DFT results

Calculations on C2INO (space group #2) with rVV10 yield a V/N of 20 A^3/atom.
Calculations on GaIn3As4 (space group #38) with PET-OMAD-S (machine-learned potential) yield a V/N of 28 A^3/atom.
Calculations on Ni2SeO (space group #69) with r2SCAN+rVV10 yield a V/N of 14 A^3/atom.
With AM05, we obtain for CsZnScF6 (space group P312) a V/N of 19 A^3/atom.
Calculations on La2Rh3Ni (space group R-3m) with optB86b-vdW yield a V/N of 18 A^3/atom.
Calculations on RhLaAs (space group #194) with SevenNet-l3i5 (machine-learned potential) yield a V/N of 22 A^3/atom. Experimentally, RhLaAs (I41md) has a volume of 21.84 Å³/atom (diffraction).
With r2SCAN meta-GGA, we obtain for kotulskite (PdTe) (space group P63/mmc) (+2.4% biaxial strain in the (10-10) plane) a V/N of 22 A^3/atom. When unstrained PdTe (P63/mmc) is measured, the volume is 21.17 Å³/atom (diffraction).
Calculations on SnCdPAs (space group #24) (+1% biaxial strain in the (100) plane) with DFT (PBEsol) yield a V/N of 27 A^3/atom.
Calculations on rocksalt LaP (space group #225) with DFT (PBEsol) yield a V/N of 27 A^3/atom. Experiment gives it a volume of 27.34 Å³/atom (diffraction).
Calculations on InAl2 (space group #12) with HSE06 hybrid DFT yield a V/N of 20 A^3/atom.
With DFT (PBEsol), we obtain for Be2Li3NaS4 (space group #8) a V/N of 15 A^3/atom.
Calculations on TaSn3Se8 (space group P2/m) with HSE06+D3(BJ) yield a V/N of 24 A^3/atom.
Calculations on MgCuPdAu (space group Pmmm) with HSE06 hybrid DFT yield a V/N of 15 A^3/atom.
With r2SCAN meta-GGA, we obtain for HfPtNi2 (space group P4/mmm) a V/N of 14 A^3/atom.
With SOGGA, we obtain for Zr3N2 (space group #166) a V/N of 14 A^3/atom.
Calculations on GePbN2O (space group #8) with DFT (PBEsol) yield a V/N of 17 A^3/atom.